Calculated properties

When Lu2WO6 in P2/c is calculated with Boltzmann equation in r2SCAN, the proportion of κL due to wave-like phonon tunnelling at room temperature (Boltzmann equation, r2SCAN) is 9.65 %, the max/min LTC anisotropy at room temperature (DFT-r2SCAN + BTE) is 1.30, the smallest principal value of the lattice thermal conductivity tensor at room temperature from the Boltzmann transport equation with r²SCAN is 4.38 W/m-K, the mean relative phonon linewidth at room temperature (r2SCAN) is 2.0 % and the orientationally averaged κ_lat at room temperature from r2SCAN is 5.1 W/m-K. When Gd6TeO12 in R-3 is calculated with Boltzmann equation in r2SCAN, the proportion of κL due to wave-like phonon tunnelling at room temperature (Boltzmann equation, r2SCAN) is 7.00 % and the mean relative phonon linewidth at room temperature (r2SCAN) is 1.9 %. We ran Boltzmann equation in r2SCAN on barium triselenide in P-42_1m and found that its proportion of κL due to wave-like phonon tunnelling at room temperature (Boltzmann equation, r2SCAN) is 9.12 %, its max/min LTC anisotropy at room temperature (DFT-r2SCAN + BTE) is 1.11, its smallest principal value of the lattice thermal conductivity tensor at room temperature from the Boltzmann transport equation with r²SCAN is 0.96 W/m-K, its mean relative phonon linewidth at room temperature (BTE, r2SCAN) is 3.59 % and its orientationally averaged κ_lat at room temperature from r2SCAN is 1.02 W/m-K. When BaSe3 (P-421m) is measured, the thermal conductivity is 1.07 W/(m K) (polycrystal, 295 K, total thermal conductivity of a semiconductor). When ordered Mg0.5Zn0.5S in P-4m2 is calculated with Boltzmann equation in r2SCAN+rVV10, the proportion of κL due to wave-like phonon tunnelling at room temperature (Boltzmann equation, r2SCAN) is 1.00 %, the max/min LTC anisotropy at room temperature (DFT-r2SCAN + BTE) is 1.24, the smallest principal value of the lattice thermal conductivity tensor at room temperature from the Boltzmann transport equation with r²SCAN is 15.45 W/m-K, the mean relative phonon linewidth at room temperature (BTE, r2SCAN) is 1.00 % and the isotropically averaged lattice contribution to the thermal conductivity at room temperature (vdW-corrected r2SCAN) is 17.9 W/m-K. When zirconium orthogermanate in I4_1/a is calculated with Boltzmann equation in r2SCAN, the proportion of κL due to wave-like phonon tunnelling at room temperature (Boltzmann equation, r2SCAN) is 2.93 %, the max/min LTC anisotropy at room temperature (DFT-r2SCAN + BTE) is 1.59, the smallest principal value of the lattice thermal conductivity tensor at room temperature from the Boltzmann transport equation with r²SCAN is 9.52 W/m-K, the mean relative phonon linewidth at room temperature (r2SCAN) is 1.1 % and the BTE-calculated mean phonon thermal conductivity κph at room temperature using the r²SCAN functional is 13.27 W/m-K. When Ga2SiSe in I-42d is calculated with Boltzmann equation in r2SCAN, the proportion of κL due to wave-like phonon tunnelling at room temperature (Boltzmann equation, r2SCAN) is 1.19 %, the max/min LTC anisotropy at room temperature (DFT-r2SCAN + BTE) is 1.10, the smallest principal value of the lattice thermal conductivity tensor at room temperature from the Boltzmann transport equation with r²SCAN is 10.69 W/m-K, the mean relative phonon linewidth at room temperature (BTE, r2SCAN) is 0.83 %, the BTE-calculated mean phonon thermal conductivity κph at room temperature using the r²SCAN functional is 11.42 W/m-K and the average lattice thermal conductivity at room temperature for a grain size of 20 nm (r2SCAN) is 2.92 W/m-K. We ran Boltzmann equation in r2SCAN+rVV10 on CaCdZn2Se4 in I-42m and found that its proportion of κL due to wave-like phonon tunnelling at room temperature (Boltzmann equation, r2SCAN) is 5.69 %, its lattice thermal conductivity anisotropy κ_max/κ_min at room temperature (dispersion-corrected r2SCAN) is 1.49, its minimum over directions of the lattice thermal conductivity (LTC) at room temperature using r²SCAN with a dispersion correction is 1.90 W/m-K, its mean fractional phonon linewidth ⟨Γ/ω⟩ at room temperature from vdW-corrected r²SCAN is 2.0 % and its BTE-calculated mean phonon thermal conductivity κph at room temperature using the r²SCAN functional is 2.53 W/m-K. When Sr2Sn in Pnma is calculated with Boltzmann equation in r2SCAN, the proportion of κL due to wave-like phonon tunnelling at room temperature (Boltzmann equation, r2SCAN) is 11.88 %, the max/min LTC anisotropy at room temperature (DFT-r2SCAN + BTE) is 1.06, the smallest principal value of the lattice thermal conductivity tensor at room temperature from the Boltzmann transport equation with r²SCAN is 1.02 W/m-K, the mean relative phonon linewidth at room temperature (r2SCAN) is 2.0 % and the orientationally averaged κ_lat at room temperature from r2SCAN is 1.06 W/m-K. We ran Boltzmann equation in r2SCAN on Pd12Cu6Te in R-3 and found that its proportion of κL due to wave-like phonon tunnelling at room temperature (Boltzmann equation, r2SCAN) is 31.25 % and its mean relative phonon linewidth at room temperature (BTE, r2SCAN) is 4.14 %. We ran Boltzmann equation in r2SCAN on β-distrontium silicate and found that its proportion of κL due to wave-like phonon tunnelling at room temperature (Boltzmann equation, r2SCAN) is 23.87 %, its max/min LTC anisotropy at room temperature (DFT-r2SCAN + BTE) is 1.54, its smallest principal value of the lattice thermal conductivity tensor at room temperature from the Boltzmann transport equation with r²SCAN is 1.48 W/m-K, its mean relative phonon linewidth at room temperature (BTE, r2SCAN) is 3.25 % and its orientationally averaged κ_lat at room temperature from r2SCAN is 1.81 W/m-K. When CuInTeS in I2_12_12_1 is calculated with Boltzmann equation in r2SCAN, the proportion of κL due to wave-like phonon tunnelling at room temperature (Boltzmann equation, r2SCAN) is 1.58 %, the max/min LTC anisotropy at room temperature (DFT-r2SCAN + BTE) is 1.27, the lattice thermal conductivity along the least conductive direction at room temperature (r2SCAN) is 4.52 W/m-K, the mean relative phonon linewidth at room temperature (BTE, r2SCAN) is 2.28 % and the BTE-calculated mean phonon thermal conductivity κph at room temperature using the r²SCAN functional is 5.24 W/m-K. When Ba4HfO6 in R-3c is calculated with Boltzmann equation in r2SCAN, the proportion of κL due to wave-like phonon tunnelling at room temperature (Boltzmann equation, r2SCAN) is 16.37 %, the max/min LTC anisotropy at room temperature (DFT-r2SCAN + BTE) is 1.50, the smallest principal value of the lattice thermal conductivity tensor at room temperature from the Boltzmann transport equation with r²SCAN is 1.99 W/m-K, the mean relative phonon linewidth at room temperature (BTE, r2SCAN) is 3.04 % and the orientationally averaged κ_lat at room temperature from r2SCAN is 2.32 W/m-K.